When Ge substituting for Si in Heusler MnCo2Si (space group Fm-3m) (1 in 8) is calculated with DFT-PBEsol, the density of states N(E) averaged over approximately EF ± 0.4 eV is 0.386 states/eV per atom, the spin polarization near EF is 61.19 %, the net magnetic moment of the simulation cell (spin only) is 40 μ_B and the highest spin magnetic moment among all atomic sites is 2.960 μ_B.

When a substitutional Ag impurity at the Cu site in LaCu2Sb2Se2O4 (space group No. 69) (1 out of 6) is calculated with r2SCAN+rVV10 (remark: doubtful: the cells may differ in a second way, such as a distortion that only some of them made, so their differences needn't come from the stated change), the energy of substitution is 0.23 eV.

We ran hybrid DFT (HSE06) on Ni2AuZn (space group No. 59) (remark: doubtful: it includes the strain energy of another functional's geometry) and found that its E_f is -0.04 eV per atom.

We ran BEEF-vdW on Sr3Lu2O5Te (space group P4/mmm) and found that its cell volume per atom is 19.7 Å^3/atom.

We ran r2SCAN+D3(BJ) on the (001) TaNb2O6 surface (space group No. 136) (thickness t = 13.1 Å) and found that its calculated band gap is 0.00 eV.

When the (10-10) surface of ZrAu2Al (space group P63/mmc) (7.6 Å film) is calculated with MS-B86bl, the workfunction is 4.11 eV.

When a neutral Ti monovacancy in BaPbTi2O6 (space group No. 38) (supercell of 30 atoms) is calculated with hybrid DFT (HSE06) (remark: doubtful), the calculated largest Eg near the Fermi energy is 1.308 eV.

We ran DFT (r2SCAN) on a neutral Pt-on-Cu antisite (site 1 of 3) in Pt6Cu5As (space group Immm) (36-atom cell, from the pure elements) and found that its defect formation energy is 0.27 eV.

We ran hybrid DFT (HSE06) on Hf substituting for Zr in Zr2Rh2Ag (space group P4/mbm) (1 in 12) and found that its density of states N(E) averaged over approximately EF ± 0.4 eV is 0.499 states/eV per atom.

When Cs2AlH4F (space group No. 123) is calculated with DFT (r2SCAN), the cell volume per atom is 20.1 Å^3/atom.

We ran DFT (r2SCAN) on the (10-11) Pt2PdIn4 surface (space group No. 166) (thickness t = 7.2 Å) and found that its workfunction is 4.27 eV.

When Ta substituting for Ti in CaTi2O4 (space group Cmcm) (1 in 12) is calculated with PET-OMAD-S (machine-learned potential), the energy of substitution is 2.07 eV.

We ran DFT (r2SCAN) on a neutral Ca monovacancy in Ca2YCu9 (space group No. 12) (supercell of 36 atoms) and found that its density of states N(E) averaged over approximately EF ± 0.4 eV is 0.430 states/eV per atom.

When the (10-10) surface of Rh2NiZn3 (space group P-3m1) (3.6 Å film) is calculated with hybrid DFT (HSE06), the workfunction is 4.60 eV.

We ran hybrid DFT (HSE06) on alpha-Cu3V2O8 (space group P-1) and found that its calculated largest Eg near the Fermi energy is 2.801 eV, its calculated energy gap between occupied and unoccupied states is 2.801 eV and its highest spin magnetic moment among all atomic sites is 0.747 μ_B. Experimentally, it has a band gap of 2.18 eV (powder, diffuse reflectance).

When the (110) CoPt4Pd surface (space group No. 123) (thickness t = 7.7 Å) is calculated with DFT (r2SCAN), the magnetization M is 0.55 μB/atom.